SCAN predicts that beta-gallium(III) nitride has a calculated widest gap near the Fermi level of 2.271 eV and a calculated gap between filled and empty levels of 2.271 eV. Measurements on GaN (F-43m) find a band gap of 3.3 eV (cubic).
MS2 gives ordered W0.5Mo0.5S2 in No. 187 a calculated widest gap near the Fermi level of 1.018 eV and a calculated gap between filled and empty levels of 1.018 eV. In experiments on W0.5Mo0.5S2 (alloy, P63/mmc), the band gap is 1.4 eV (photoluminescence at ambient conditions).
PBEsol predicts that Pb on the Li site (Pb_Li) in LiNbO3-type lithium tantalate (sublattice concentration 1/8) has a calculated widest gap near the Fermi level of 2.379 eV and a calculated gap between filled and empty levels of 0.000 eV. Experimentally, undoped LiTaO3 (R3c) has a band gap of 4.7 eV.
HSE06+D3(BJ)-ATM predicts that a neutral In-on-Cu antisite defect (In_Cu) (site 3 of 4) in InCu7O4 in No. 12 (24-atom simulation cell) has a calculated widest gap near the Fermi level of 0.688 eV and a calculated gap between filled and empty levels of 0.688 eV.
r2SCAN+rVV10 gives a neutral Cd vacancy (site 2 of 7) in Cd7S5Te2 in R3m (42-atom cell) a calculated widest gap near the Fermi level of 0.621 eV and a calculated gap between filled and empty levels of 0.000 eV.
PBE0 predicts that the neutral Cs vacancy (V_Cs) in cesium hexaiodostannate(IV) double perovskite (36-atom simulation cell) has a calculated widest gap near the Fermi level of 0.870 eV, a calculated gap between filled and empty levels of 0.492 eV and a largest spin moment on one atom of 0.031 μB.
PBE gives Ga5AlSb6 in No. 3 a calculated widest gap near the Fermi level of 0.374 eV and a calculated gap between filled and empty levels of 0.374 eV.
LDA predicts that β-GaAlO3 in No. 12 has a calculated widest gap near the Fermi level of 2.894 eV and a calculated gap between filled and empty levels of 2.894 eV. Experiment gives GaAlO3 (alloy, R-3c) a band gap of 6.45 eV (film, XPS energy-loss onset).
HSE06@PBE predicts that In4YGaAl6N12 in P1 has a calculated widest gap near the Fermi level of 2.776 eV and a calculated gap between filled and empty levels of 2.776 eV.
MS2 predicts that Cd3Zn3S5Se in No. 156 has a calculated widest gap near the Fermi level of 1.533 eV and a calculated gap between filled and empty levels of 1.533 eV.
mBJ predicts that Al4GeO8 in No. 12 has a calculated widest gap near the Fermi level of 5.505 eV and a calculated gap between filled and empty levels of 5.505 eV.
HSEsol gives a neutral S-on-Se antisite defect (S_Se) in Mg2Zn3S4Se in No. 160 (40-atom simulation cell) a calculated widest gap near the Fermi level of 3.019 eV and a calculated gap between filled and empty levels of 3.019 eV.
HSE06@PBE predicts that a neutral Te-on-S antisite defect (Te_S) (site 3 of 3) in Bi2Sb2S3Te3 in No. 8 (30-atom simulation cell) has a calculated widest gap near the Fermi level of 0.573 eV and a calculated gap between filled and empty levels of 0.573 eV.
PBEsol predicts that the neutral In vacancy (V_In) in ScInO3 in No. 155 (40-atom simulation cell) has a calculated widest gap near the Fermi level of 2.718 eV and a calculated gap between filled and empty levels of 0.000 eV.
PBE gives a neutral N self-interstitial (N_i) in calcite-type sodium nitrate (30-atom simulation cell) a calculated widest gap near the Fermi level of 1.320 eV and a calculated gap between filled and empty levels of 0.853 eV.
HSE06@PBE gives rock-salt strontium sulphide in No. 225 a calculated widest gap near the Fermi level of 3.558 eV and a calculated gap between filled and empty levels of 3.558 eV. In the lab, it shows a band gap of 4.1 eV (298 K).